Computed values

- Cd4SSe3 [C2/m, #12], neutral H_{i}, 32-atom host supercell, chemical potentials taken from the elemental phases: DFT-HSE06 (remark: doubtful: it includes the strain energy of another functional's geometry) E_form 0.8 eV
- TiNiSi4 [C2/m], neutral Ni-on-Si antisite (next to 3 Si and 4 Ti), 36-atom cell: BEEF-vdW D(E) averaged from about 0.4 eV below to about 0.4 eV above EF 0.410 states/eV per atom
- InGaS2Se [Cmc21], sheet, 3 layers: r2SCAN+D3(BJ)-ATM valence band maximum below the vacuum level 6.7 eV
- Ga2O3 [R3m], neutral O vacancy (site 2 of 3), 35-atom cell: DFT-HSE06 computed widest gap in the density of states around EF 3.419 eV, computed E_LUMO − E_HOMO 3.419 eV [observed: undoped Ga2O3 (monoclinic, C2/m): band gap = 4.9 eV]
- Nb2NiGe2(001) [C2/m, #12], 8.2 Å thick film: r2SCAN+rVV10 surface energy γ 2.2 J/m^2
- Sr2Ag2In [C2/c, #15]: rev-vdW-DF2 D(E) averaged from about 0.2 eV below to about 0.2 eV above EF 0.625 states/eV per atom
- Ru4FeAl5(110) [P4/mmm, #123], 6.3 Å thick film: DFT-r2SCAN computed electronic band gap 0.0 eV
- Ca2ZnO3(100) [Immm, #71], 9.7 Å thick film: DFT-HSE06 mean distance to the closest neighbouring atom 2.067 Å, film thickness t from the outermost nuclear positions 8.547 Å, minimum interatomic distance 1.886 Å
- MgAgCu2(100) [I4/mmm, #139], 5.8 Å thick film: DFT (LDA) computed electronic band gap 0.0 eV
- ScAgGa(100) [Immm, #71], 6.7 Å thick film: HISS D(E) averaged from about 0.2 eV below to about 0.2 eV above EF 0.645 states/eV per atom
- YInSe2(11-20) [R3m, #160], 4.0 Å thick film: DFT-r2SCAN conduction band minimum below the vacuum level 3.1 eV
- Cd2HgO3 [R-3m, #166], Tl_{Cd}, substituted fraction x = 1/8: DFT-PBEsol D(E) averaged from about 0.4 eV below to about 0.4 eV above EF 0.075 states/eV per atom
- La2PdAgGe2(11-20) [P-6m2, #187], 6.6 Å thick film: DFT-HSE06 (remark: doubtful: it includes the strain energy of another functional's geometry) surface energy γ 1.2 J/m^2
- tetragonal Sr2CoWO6: DFT-HSE06 (remark: not the ground state) maximum spin magnetic moment on a single atom 2.713 μB [observed: Sr2CoWO6 (P21/c): ordered moment = 2.35 μB (powder, for Co, 4 K, neutron diffraction)]
- Cr3Si-type Mo3Si, Ga_{Mo}, substituted fraction x = 1/24: DFT-r2SCAN substitution energy 1.7 eV
- Rh7Ni [Fm-3m, #225], Zn_{Ni}, substituted fraction x = 1/4: SevenNet-0 (machine-learned potential) substitution energy -0.7 eV